crystal; symmetry; system; method; remark; result; experimental value
cubic V6AlSn; Pm-3; -; r2SCAN+rVV10; -; calculated band gap 0.00 eV; -
B11 TiAu; P4/nmm; +0.8% axial strain in the [001] direction; PET-OMat-S (machine-learned potential); -; volume 17.2 Å³ per atom; unstrained TiAu (Pm-3m): volume 17.23 Å³/atom (diffraction)
hcp Ag; -; strained +2.25% in shear between [11-20] and [0001]; EAM (force field); -; lowest optical phonon at the zone centre (negative if imaginary) 77.43 cm⁻¹; -
rhombohedral Ti2InN; R3m; in the Hf2InN lattice; LDA; -; "density of states within about 0.2 eV of the Fermi level 0.610 states/eV per atom; mean Fermi velocity 2.653 10⁵ m/s"; -
Sc3SiN; P4/mbm; -; PBEsol; -; bulk modulus 126 GPa; -
tetragonal CuNiGaAl; P4mm; -; LDA; -; calculated band gap 0.00 eV; -
orthorhombic Sb2O2S; Pnnm; -; OFR2; -; volume 16.6 Å³ per atom; -
Pb3Si; Pmma; -; HSE06; -; lowest optical phonon at the zone centre (negative if imaginary) 10.12 cm⁻¹; -
rhombohedral Tl2NbIO6; R3m; -; PBEsol; -; "hole mass (harmonic mean over directions) 0.670 m_e; elastic constant C11 107.2 GPa; elastic constant C12 46.22 GPa; elastic constant C13 27.28 GPa; elastic constant C33 89.99 GPa; elastic constant C44 12.71 GPa"; -
rhombohedral Cs2SnHgI6; R-3; -; PBEsol; -; energy of formation -1.05 eV per atom; -
B2 MnPd; -; -1% (110) biaxial strain; PBEsol; not the ground state; lowest optical phonon at the zone centre (negative if imaginary) 206.2 cm⁻¹; -
monoclinic Cs2RbK3At6; Cm; -; optB88-vdW; -; "hole mass (harmonic mean over directions) 0.906 m_e; energy of mixing from CsK2At3 and CsRb2At3 in the P-3m1 structure 1.089 meV/atom"; -
Ni2PdSi2; P4/mbm; -; GAM; -; calculated band gap 0.00 eV; -
orthorhombic YAg; Cmcm; -; BEEF-vdW; without LO-TO splitting; top optical phonon 142 cm⁻¹; -
rhombohedral Mo2Ru4AgAl; R-3m; -; TM; -; volume 14.4 Å³ per atom; -
orthorhombic LaYAuGe; Amm2; -; PET-MAD-S 1.6 (machine-learned potential); -; "shear modulus (Hill average) 25.02 GPa; Young's modulus (Hill average) 66.68 GPa; Poisson's ratio (Hill average) 0.332; longitudinal speed of sound in a polycrystal 3.541 km/s; transverse speed of sound in a polycrystal 1.774 km/s; elastic Debye temperature 200.1 K"; -